Simulation summary

Crystal & Symmetry & System & Method & Result & observed \\
\hline
dicobalt boride (Co$_2$B) & #140 & spins ferromagnetic & GGA-PBEsol & D(E) averaged from about 0.4 eV below to about 0.4 eV above E$_F$ 1.073 states/eV per atom; spin polarisation near the Fermi level -47.35 %; largest local spin magnetic moment μ$_{spin}$ 0.916 Bohr magnetons & Co2B (tetragonal CuAl2-type, I4/mcm): ordered moment 0.8 μB (for Co) \\
SrFeRuO$_6$ & #162 & - & GGA-PBEsol & V/N 12.9 A^3/atom & - \\
ScTiPbN & #164 & P-3m1 order with 0% unlike pairs & r2SCAN meta-GGA & V/N 16.3 A^3/atom & - \\
In$_4$AlP$_3$Sb$_2$ & #44 & - & HSE06 hybrid DFT & calculated lowest direct bandgap 0.760 eV & - \\
Zn$_3$HgS$_2$Se$_2$ & #160 & - & Stillinger-Weber (force field) & bulk modulus B 73 GPa & - \\
Ba2MgB2O6 & R-3m & - & GW (G₀W₀@PBE) & calculated energy gap 6.88 eV & - \\
TiTaAl & #194 & - & HSE06 hybrid DFT & calculated energy gap 0.00 eV & - \\
Li2S & Pnma & - & PBEsol+D3(BJ) & V/N 13.4 A^3/atom & Li2S (Fm-3m): volume 15.62 Å³/atom (diffraction) \\